First-principles data

1. AgCuIn4 in P4/mmm: DFT-PBEsol volume 21.9 Å³/atom
2. LaMgPd2Hg in F222: DFT-PBEsol volume 21.0 Å³/atom
3. Fe5W3B8 in C2: DFT (r2SCAN) volume 9.1 Å³/atom
4. L12 SnNi3 in Pm-3m: PET-OMat-S (machine-learned potential) volume 12.9 Å³/atom; vs observed: volume 13.03 Å³/atom (diffraction)
5. V3SiC in Cmcm: DFT (r2SCAN) volume 11.5 Å³/atom
6. Ba6GaBiSb in P-6: PET-MAD-S 1.6 (machine-learned potential) volume 42.8 Å³/atom
7. Ba5Ca in Amm2: PET-OMAD-S (machine-learned potential) volume 54.8 Å³/atom
8. Pt6Ir4AlCo in Amm2: DFT (r2SCAN) (remark: not the ground state) volume 14.5 Å³/atom
9. La2Sc in Immm: MS0 volume 31.9 Å³/atom
10. NbMo2Al8 in C2/m: SevenNet-0 (machine-learned potential) volume 15.5 Å³/atom
11. Ge3C2 in Imm2: GFN1-xTB (tight binding) volume 14.5 Å³/atom
12. hcp Ag in P63/mmc: PET-OMat-S (machine-learned potential) volume 17.9 Å³/atom; vs observed: volume 17.81 Å³/atom (diffraction)
13. Cu4Cd2Si2TeSe7 in Cm: DFT (r2SCAN) volume 23.5 Å³/atom
14. NaMg2AlSeS3 in Cm: DFT (LDA) volume 22.6 Å³/atom
15. MgHf2In3 in P4/mmm: DFT-PBEsol volume 21.2 Å³/atom
16. Tl4C2SeS5 in C2: DFT (r2SCAN) volume 26.1 Å³/atom
17. CsAgS3 in C2/c: DFT-PBEsol volume 26.8 Å³/atom
18. Ga4Se3Te3 in Cm: DFT-PBEsol volume 27.8 Å³/atom
19. BaZn2InSn in P4/nmm: DFT (r2SCAN) volume 25.4 Å³/atom
20. Ba3CaSr4Cd8 in R3m: DFT-PBEsol volume 38.0 Å³/atom
21. In5As2Sb3 in Imm2: DFT-PBEsol volume 31.9 Å³/atom
22. Cu3Au-type Pt3Pb: BEEF-vdW volume 18.0 Å³/atom; vs observed: volume 16.71 Å³/atom (diffraction)
23. Ir4Rh4Ni in I4/mmm: DFT (r2SCAN) volume 13.6 Å³/atom
24. ThCuPO in P4/nmm: SevenNet-l3i5 (machine-learned potential) volume 15.8 Å³/atom